First-principles data

Within r²SCAN+rVV10, orthorhombic MgSnN2 (temperature: 300) is found to have a highest principal lattice thermal conductivity (LTC) at 300 K from an r2SCAN phonon BTE calculation of 49.02 W m-1 K-1, a lattice contribution to the thermal conductivity at 300 K (directional average, single isotope per element, r2SCAN + BTE) of 49.39 W m-1 K-1, a four-phonon scattering rate of heat-carrying phonons normalized to their total rate at 300 K (Boltzmann equation, r2SCAN functional) of 3 % and a κ-weighted median phonon MFP (r2SCAN, BTE, 300 K) of 400.0 nm.

Ac2CdSe4 (Fd-3m, no. 227) was studied in r²SCAN, where its high-frequency dielectric constant equals 5.83.

Within HSE, Tl2SnAs2S6 (P-3) is found to have a calculated Eg (direct) of 1.78 eV. In experiments on Tl2SnAs2S6 (P-3), the band gap is 1.68 eV (powder, diffuse reflectance).

ordered Ga0.2Al0.8SbO4 (C2/m, no. 12) was studied in r²SCAN, where its formation energy per atom equals -2.20 eV per atom.